Computed values

At the PET-OMat-S+D3(BJ) (machine-learned potential) level, Mg7S2Se2Te3 in R3m (remark: without LO-TO splitting) shows a highest phonon wavenumber at q = 0 (without LO–TO splitting) of 376 cm-1.

At the DFT-PBEsol level, rubidium azide (RbN3) in R-3m (remark: without LO-TO splitting) shows a highest phonon wavenumber at q = 0 (without LO–TO splitting) of 2187 cm-1. When RbN3 (I4/mcm) is measured, the highest zone-centre phonon is 2008 cm⁻¹ (infrared).

At the PET-MAD-S 1.6 (machine-learned potential) level, InCdGaF6 in P312 (remark: without LO-TO splitting) shows a highest phonon wavenumber at q = 0 (without LO–TO splitting) of 503 cm-1.

According to PET-OMAD-S (machine-learned potential), Li2Sn3GeTe6 in C2/m (remark: without LO-TO splitting) has a highest phonon wavenumber at q = 0 (without LO–TO splitting) of 253 cm-1.